crystal & space group & case & theory & result & lab value \\
\hline
CoAs2 & P21/c & - & PET-OMat-S (machine-learned potential) & mean lattice thermal conductivity at 300 K 18.96 W/(m K); mean lattice thermal conductivity at 300 K with a single isotope of each element 18.96 W/(m K) & thermal conductivity 11.7 W/(m K) (polycrystal, 300 K, total thermal conductivity) \\
SrBrCl & F-43m & - & DFT (PBEsol) & mean lattice thermal conductivity at 300 K 1.105 W/(m K); mean lattice thermal conductivity at 300 K with a single isotope of each element 1.107 W/(m K) & - \\
barium zincate & Cmcm & - & DFT (r2SCAN) & mean lattice thermal conductivity at 300 K 4.953 W/(m K); mean lattice thermal conductivity at 300 K with a single isotope of each element 4.983 W/(m K) & - \\
AlB4N5 & I-4 & at 8 GPa & PET-OMAD-S (machine-learned potential) & mean lattice thermal conductivity at 300 K 185.2 W/(m K); lattice thermal conductivity across the c axis at 300 K 186.6 W/(m K); lattice thermal conductivity along the c axis at 300 K 182.4 W/(m K); mean lattice thermal conductivity at 300 K with a single isotope of each element 198.2 W/(m K) & - \\